[r2SCAN] cubic spinel cadmium chromite: bulk modulus = 186 GPa
[r2SCAN+rVV10] Ca2SnTe3 (space group P-3m1), (0001) surface: surface energy = 0.40 J m⁻²
[r2SCAN] C14 W2Co3Si(11-20) surface, slab: large: *H2O adsorption energy ΔE from r2SCAN = -0.86 eV, *NH3 adsorption energy ΔE from r2SCAN = -1.28 eV, H2O adsorption energy minus NH3 adsorption energy with the r2SCAN meta-GGA functional = 0.42 eV
[r2SCAN] LaCu6Ti8O24 (space group Pm-3): density ρ = 5.30 g/cm³, energy above the convex hull of competing phases = 24 meV per atom, E_coh = 5.93 eV per atom, Fermi-level density of states = 0.28 per eV per atom
[r2SCAN] Ba6PbCo2W3O18 (space group P-3m1): mean atomic volume = 14.4 Å^3/atom
[r2SCAN+rVV10] trigonal ordered In0.25Ga0.75Te(0001) surface (space group P3m1): surface energy = 0.12 J m⁻²
[r2SCAN] rhombohedral Hf3Si2N6 (space group R-3m): shear modulus = 161 GPa, modulus of elasticity in tension = 404 GPa
[r2SCAN] monoclinic In8Ga7MoF32 (space group Pm) (remark: the magnetic order is undecided): net magnetic moment μ = 0.06 μ_B/atom
[G0W0@r2SCAN (with r2SCAN's spin-orbit coupling added)] cubic zirconium tungstate (space group P213): theoretical direct QP gap (G₀W₀+SOC) = 6.06 eV, theoretical direct QP gap minus fundamental QP gap (G_0W_0, SOC included) = 0.09 eV
[PBEsol] hexagonal PtCu (space group P-6m2): net magnetic moment μ = 0.00 μ_B/atom
[r2SCAN] trigonal La6Rh5(0001) surface (space group P-31c): surface energy = 0.88 J m⁻²
[r2SCAN+D4] Lu6Y4Te15 (space group R-3c): formation energy from the elements = -1.57 eV per atom
[r2SCAN+rVV10] orthorhombic CsDyMgSe3 (space group Cmcm) (remark: 4f moments left out): net magnetic moment μ = 0.00 μ_B/atom
[r2SCAN] cubic barium aluminum tantalate (space group Fm-3m): EST (hole) = 0.31 eV, hole polaron level depth (ε_pol − E_VBM) = 1.25 eV
[r2SCAN] InAl4N5 (space group I-4): mean atomic volume = 11.3 Å^3/atom
[HSE06] monoclinic ordered CoSn0.5Ge0.5 (space group P21/c): theoretical band-gap energy = 0.29 eV
[r2SCAN] orthorhombic Fe3Al2(101) surface (space group Pmmm), slab: large: ΔE_N* (r2SCAN) = -0.65 eV, ΔE_O* (r2SCAN) = -1.10 eV, difference in adsorption energies (N minus O) at the r²SCAN level = 0.45 eV
[GW (G0W0@r2SCAN)] Hg3(BF4)2F4 (space group R-3), start: r²SCAN: theoretical band-gap energy = 5.03 eV
[r2SCAN] monoclinic Bi2Te3O12 (space group C2/c): density ρ = 7.19 g/cm³, energy above the convex hull of competing phases = -12 meV per atom, E_coh = 3.79 eV per atom
[r2SCAN] orthorhombic Ti2Cu2GeSi(120) surface (space group Pmn21): work function Φ = 4.57 eV
[r2SCAN] trigonal ErScBi2(10-10) surface (space group P-3m1): r²SCAN adsorption energy E_ads of molecularly adsorbed NH3 = -1.30 eV
[r2SCAN+rVV10] rhombohedral CaGeSi (space group R-3m): shear modulus = 44 GPa, modulus of elasticity in tension = 108 GPa
[r2SCAN+rVV10] Nb3Si5As (space group C2), (201) surface: surface energy = 1.97 J m⁻²
[a Pourbaix diagram (r2SCAN+rVV10, with tabulated energies of ions and oxides)] trigonal MgZnBeTe3 (space group P31), pH: 7: Gibbs free energy relative to the stable Pourbaix phases at 1.23 V and pH 7 = 3.78 eV per atom, proportion of atoms other than O and H forming aqueous or gaseous species at 1.23 V and pH 7 = 57 %, PBR based on oxygen-containing solid products (pH 7, 1.23 V) = 0.4